DFT results

According to DFT (PBEsol), niobium molybdenum oxide (Nb2MoO8) (Cmm2, No. 35) (+2% equibiaxial strain in (001)) has a calculated smallest valence-to-conduction band gap at the same k-point of 1.566 eV.
According to DFT-LDA, Li5HF4 (R-3m, No. 166) has an electron band mass of 0.74 m₀.
According to DFT (PBEsol), indium aluminum nitride (In4AlN5) (Cm, No. 8) has a V/N of 14.3 Å3/atom.
At the BEEF-vdW level, intermetallic NiGa4 (P3121, No. 152) (remark: doubtful: it includes the strain energy of another functional's geometry) shows a heat of formation of -0.12 eV atom⁻¹.
According to DFT (PBEsol), tantalum platinum silicide (Ta2PtSi2) (Immm, No. 71) (constrained to the Zr2PtSi2 lattice) has a N(E) within ~0.2 eV of EF of 0.344 states/eV per atom, a modulus of rigidity (Hill average) of 68.08 GPa, a Hill-averaged Young's modulus of 175.8 GPa, a Poisson's ratio (Hill) of 0.291, a polycrystalline longitudinal sound velocity of 4.341 km s⁻¹ and a S-wave velocity of the polycrystalline material of 2.358 km s⁻¹.
At the r²SCAN+SOC level, copper germanide (Cu4Ge) (P4/nbm, No. 125) shows a V/N of 13.4 Å3/atom.
According to EAM (force field), h-TiAl2 (+1.5% equibiaxial strain in (100)) has a V/N of 17.4 Å3/atom. Measurements on unstrained TiAl2 (Cmmm) find a volume of 16.09 Å³/atom (diffraction).
According to DFT (PBEsol), Ce2PdPt5Al4 (Cmmm) (on the lattice of Ca2PdPt5Al4) has an average nearest-neighbour interatomic distance of 2.639 Å and a mean distance between the cerium site and the 20 closest atoms of 3.391 Å.
According to DFT (PBEsol), wolframite indium tantalate (P2/c, No. 13) (ε_[100] = -3%, uniaxial) has a minimum optical phonon frequency ω_min at the Γ point (imaginary modes negative) of 105.7 cm^-1, a mean clamped-ion dielectric constant of 4.938 and a long-wavelength index of refraction (isotropic average) of 2.222.
At the PET-MAD-S 1.6 (machine-learned potential) level, NbNO5 (P4/nmm, No. 129) shows a compression modulus of 141 GPa.
According to HSE12, intermetallic CoNi (Pmma, No. 51) has a calculated electronic band gap of 0.00 eV.
According to DFT (r2SCAN), Hf4BC3 (Pm-3m, No. 221) (ε_[111] = +2.4%, uniaxial) has a N(E) within ~0.2 eV of EF of 0.254 states/eV per atom and a σ (uniaxial, tension positive) of 9.087 GPa.
At the hybrid DFT (HSE06) level, barium strontium scandium fluoride (BaSrSc2F10) (C2, No. 5) shows a V/N of 18.2 Å3/atom.
At the PET-OMat-S (machine-learned potential) level, Cd2Be4Se3Te3 (P3m1) shows a heat of formation of -0.45 eV atom⁻¹.
At the hybrid DFT (HSE06) level, alpha-germanium telluride (R3m, No. 160) shows a calculated electronic band gap of 0.75 eV. Measurements on GeTe (R3m) find an optical gap of 0.5 eV.
According to MS-B86bl, SrVF6 (Fm-3m) (on the lattice of SrMoF6) has a calculated electronic band gap of 0.00 eV.
According to DFT (r2SCAN), O'3-NaNiO2 (C2/m) (+0.75% biaxial strain in the (001) plane) has a V/N of 9.8 Å3/atom. Measurements on unstrained NaNiO2 (C2/m) find a volume of 9.98 Å³/atom (diffraction).
According to DFT (r2SCAN), intermetallic Zr2Zn3Al3 (Pmmm, No. 47) (+1.5% biaxial strain in (100), no Poisson relaxation) has an average nearest-neighbour interatomic distance of 2.870 Å, a shortest Zn–X distance (X in the first shell) of 2.863 Å and a d_max from Zn to its first coordination shell of 2.919 Å.
At the PET-OMat-S (machine-learned potential) level, intermetallic MgIn2ZnSn2 (Ibam, No. 72) shows a modulus of rigidity (Hill average) of 7.12 GPa, a Hill-averaged Young's modulus of 20.15 GPa, a Poisson's ratio (Hill) of 0.414, a polycrystalline longitudinal sound velocity of 2.858 km s⁻¹, a S-wave velocity of the polycrystalline material of 1.092 km s⁻¹ and a Debye temperature from elastic constants of 124.8 K.
At the SevenNet-0 (machine-learned potential) level, zirconium nickel arsenide (ZrNi5As) (P4/mmm, No. 123) shows a compression modulus of 175 GPa.
According to DFT (PBEsol), Cu2CrSiSe4 (Pmn21) (+1.2% biaxial strain in the (100) plane) has a N(E) within ~0.4 eV of EF of 0.394 states/eV per atom, a spin polarization around the Fermi energy of 97.90 %, a largest local magnetic moment (spin contribution) of 3.334 Bohr magnetons, a strain energy of 1.629 meV atom⁻¹ and an avg. in-plane stress (+ = tension) of 1.110 GPa.
At the MACE-MPA-0 (machine-learned potential) level, TaWMo3 (Cm) (-3.6% biaxial strain in the (001) plane) shows a V/N of 15.8 Å3/atom.
According to DFT (r2SCAN), In2Al3AsSb4 (R3m) has a heat of formation of -0.29 eV atom⁻¹.
According to DFT (r2SCAN), InGa4N5 (Cm) has an electron band mass of 0.14 m₀.
According to r²SCAN+rVV10, C7H7NO2Te4 (P21/c, No. 14) has an electron band mass of 3.24 m₀.
According to PET-OMat-S (machine-learned potential), PuMg2 (Fd-3m) has a compression modulus of 37 GPa.
According to DFT (r2SCAN), RbSeO4F (P-1, No. 2) (constrained to the RbSO4F lattice) has an electron band mass of 2.50 m₀.
At the DFT-LDA level, intermetallic WMnFeGa (P4222, No. 93) (remark: doubtful: it includes the strain energy of another functional's geometry) shows a configurational energy (F-43m ordering taken as zero) of 51.47 meV atom⁻¹.
According to PET-MAD-S 1.6+D3(BJ) (machine-learned potential), BiSF (Pnma, No. 62) has a compression modulus of 43 GPa.
According to LDA+SOC, La2CrCu3P4 (P-4m2) (on the lattice of La2CrIr3P4) has a calculated electronic band gap of 0.00 eV.
At the hybrid DFT (HSE06) level, AuCuSO (R3m, No. 160) (constrained to the LaCuSO lattice) shows a calculated electronic band gap of 0.00 eV.
At the vdW-DF-C09 level, Mg2CdGeS4 (Cm, No. 8) (remark: doubtful) shows a calculated electronic band gap of 0.00 eV.